DFT results

GGA-PBEsol gives PdTe2 (P-3m1) (under +0.8% of biaxial strain in the (0001) plane) a cell parameter a of 4.072 Å and a unit cell dimension c of 5.006 Å. In the lab, unstrained PdTe2 (merenskyite, P-3m1) shows a = 4.037, c = 5.132 Å.

r²SCAN predicts that TiSi4C5 (R3m) has a cell parameter a of 3.116 Å and a unit cell dimension c of 38.76 Å.

r²SCAN gives Y-site Ce (CeY) in YRu2Si2 (I4/mmm) (1 in 5) a cell parameter a of 4.170 Å, a unit cell dimension c of 9.560 Å, a mean dopant–neighbour distance over the 18 closest atoms of 3.228 Å and a ΔV_atom/V_atom of 0.413 %.

PBE+D3(BJ) predicts that Mo-site Ta (TaMo) (site 2 of 3) in ordered W0.25Mo0.75S2 (P1) (1 in 12) has a cell parameter a of 3.169 Å, a cell length b of 5.489 Å, a unit cell dimension c of 12.02 Å, a mean dopant–neighbour distance over the 6 closest atoms of 2.437 Å and a ΔV_atom/V_atom of -0.220 %.

GGA-PBE gives Sb-site S (SSb) in InAlPSb (R3m) (1 in 7) a cell parameter a of 4.227 Å, a unit cell dimension c of 21.27 Å, a mean dopant–neighbour distance over the 4 closest atoms of 2.588 Å and a ΔV_atom/V_atom of -2.143 %.

GGA-PBEsol predicts that ZnGa6SiN8 (P-42m) has a cell parameter a of 4.469 Å and a unit cell dimension c of 8.912 Å.

LDA predicts that KLaTi2O6 (P4/mmm) has a cell parameter a of 3.852 Å and a unit cell dimension c of 7.747 Å.

GGA-PBEsol gives Cu-site Li (LiCu) in CoNiCu (P3m1) (11.1% Li) a cell parameter a of 2.458 Å, a unit cell dimension c of 6.105 Å, a mean dopant–neighbour distance over the 12 closest atoms of 2.487 Å and a ΔV_atom/V_atom of -0.206 %.

rev-vdW-DF2 predicts that Sn4SeS3 (Pm) has a cell parameter a of 4.374 Å, a cell length b of 4.065 Å, a unit cell dimension c of 11.38 Å, a calculated density of 5.331 g/cm3, an average nearest-neighbor distance of 2.673 Å and a conventional unit cell angle β of 90.10 °.

GGA-PBE gives Mg-site In (InMg) (site 1 of 4) in Mg6CuSn (Amm2) (4.17% In) a cell parameter a of 5.056 Å, a cell length b of 6.205 Å, a unit cell dimension c of 10.89 Å, a mean dopant–neighbour distance over the 12 closest atoms of 3.181 Å and a ΔV_atom/V_atom of 0.197 %.

r²SCAN gives W-site Ta (TaW) in D019 WIr3 (P6_3/mmc) (1 in 6) a cell parameter a of 5.525 Å, a unit cell dimension c of 4.413 Å, a mean dopant–neighbour distance over the 12 closest atoms of 2.758 Å and a ΔV_atom/V_atom of 0.402 %.

LDA gives a nanosheet of GeS a cell parameter a of 3.725 Å, a cell length b of 3.923 Å, an average nearest-neighbor distance of 2.365 Å, a height difference Δz between the highest and lowest atoms of 2.400 Å and an average nearest-neighbor distance around S (CN = 5) of 2.643 Å.

GGA-PBEsol gives Pb substituting for Li in ferroelectric LiTaO3 (R3c) (1 in 8) a cell parameter a of 5.295 Å, a unit cell dimension c of 13.76 Å, a mean dopant–neighbour distance over the 6 closest atoms of 2.514 Å and a ΔV_atom/V_atom of 5.852 %.

r²SCAN gives Zn-site Cd (CdZn) in Mg2ZnO3 (P-3m1) (1 in 6) a cell parameter a of 3.490 Å, a unit cell dimension c of 12.89 Å, a mean dopant–neighbour distance over the 5 closest atoms of 2.216 Å and a ΔV_atom/V_atom of 2.230 %.

GGA-PBEsol gives Ge-site Ga (GaGe) (site 1 of 3) in GeSi2 (Cm) (6.25% Ga) a cell parameter a of 6.744 Å, a cell length b of 11.67 Å, a unit cell dimension c of 6.740 Å, a mean dopant–neighbour distance over the 4 closest atoms of 2.387 Å and a ΔV_atom/V_atom of -0.010 %.

r²SCAN gives polar orthorhombic ZrO2 a cell parameter a of 5.287 Å, a cell length b of 5.076 Å and a unit cell dimension c of 5.100 Å. Measurements on it find a = 5.26, b = 5.068, c = 5.077 Å (diffraction, on the paper's own axes).

GGA-PBEsol gives Si-site Ga (GaSi) in wurtzite Si0.5Ge0.5 (25% Ga) a cell parameter a of 3.904 Å, a unit cell dimension c of 6.618 Å, a mean dopant–neighbour distance over the 4 closest atoms of 2.480 Å and a ΔV_atom/V_atom of 1.933 %.

r²SCAN predicts that Li-site Ag (AgLi) in Na2LiAlH6 (Fm-3m) (1 in 4) has a cell parameter a of 7.348 Å, a mean dopant–neighbour distance over the 6 closest atoms of 1.948 Å and a ΔV_atom/V_atom of 3.514 %.

GGA-PBE gives PdNi (R-3m) a cell parameter a of 2.697 Å, a unit cell dimension c of 12.71 Å, a calculated density of 10.28 g/cm3, an average nearest-neighbor distance of 2.629 Å and a closest atom–atom distance of 2.629 Å.

r²SCAN gives Ba3ZrSn2O9 (P4/mmm) a cell parameter a of 4.168 Å and a unit cell dimension c of 12.44 Å.

GGA-PBE gives Zr-site vanadium in cubic SrZrO3 (1 in 8) a cell parameter a of 4.138 Å, a mean dopant–neighbour distance over the 6 closest atoms of 1.981 Å and a ΔV_atom/V_atom of -2.410 %.

GGA-PBEsol gives N-site S (SN) (site 6 of 8) in ordered Ge0.5Si2.5N4 (Pm) (1 in 16) a cell parameter a of 7.833 Å, a cell length b of 2.980 Å, a unit cell dimension c of 7.926 Å, a mean dopant–neighbour distance over the 3 closest atoms of 2.151 Å and a ΔV_atom/V_atom of 4.645 %.

GGA-PBEsol predicts that a nanosheet of HfPt3S3Se5 has a cell parameter a of 3.642 Å, a cell length b of 12.26 Å, an average nearest-neighbor distance of 2.448 Å, a height difference Δz between the highest and lowest atoms of 3.088 Å and an average nearest-neighbor distance around Se (CN = 3) of 2.535 Å.

GGA-PBEsol gives Ge-site As (AsGe) in ordered Sn0.5Ge0.5 (I-4m2) (under +1.5% of biaxial strain in the (001) plane, 12.5% As) a cell parameter a of 4.385 Å, a unit cell dimension c of 6.080 Å, a mean dopant–neighbour distance over the 4 closest atoms of 2.725 Å and a ΔV_atom/V_atom of 0.808 %.